First-principles data

| Formula | Symmetry | System | Theory | Mean atomic volume [Å^3/atom] | experiment |
|---|---|---|---|---|---|
| β-AuTi3 | - | - | DFT (r2SCAN) | 16.4 | volume = 16.54 Å³/atom (diffraction) |
| BiInNb6 | No. 200 | - | rev-vdW-DF2 | 19.1 | - |
| Co2LiSi | No. 225 | - | DFT (r2SCAN) | 9.9 | - |
| magnesium pyrovanadate (Mg2V2O7) | No. 2 | -0.8% axial strain in the [100] direction | MACE-MPA-0 (machine-learned potential) | 12.8 | unstrained Mg2V2O7 (P-1): volume = 12.13 Å³/atom (diffraction) |
| Ta2Pb | I4/mmm | -1.2% biaxial strain in the (110) plane | MS2 | 19.1 | - |
| GaPd2In | No. 63 | - | r2SCAN+SOC | 16.1 | - |
| Zr3Te2Se | No. 155 | - | vdW-DF3-opt2 | 22.6 | - |
| discandium carbide (Sc2C) | No. 164 | - | WC | 17.6 | - |
| Ag2MgGeSeTe3 | Cm | - | PET-MAD-S 1.6 (machine-learned potential) | 30.3 | - |
| Zn2CdBe2S5 | No. 160 | at 12 gigapascals | DFT (PBEsol) | 16.1 | - |
| Ga7AsSb6 | No. 160 | - | DFT (PBEsol) | 27.7 | - |
| barium lutetium tantalate (Ba2LuTaO6) | No. 225 | - | DFT (r2SCAN) | 14.7 | - |
| Mn4PdCo3 | No. 229 | - | r2SCAN+rVV10 | 12.3 | - |
| BiK3F6 | No. 146 | - | vdW-DF-cx | 19.6 | - |
| Al5In2P7 | No. 160 | - | GFN1-xTB (tight binding) | 22.9 | - |
| ScZrY2P2 | No. 71 | - | DFT (r2SCAN) | 20.9 | - |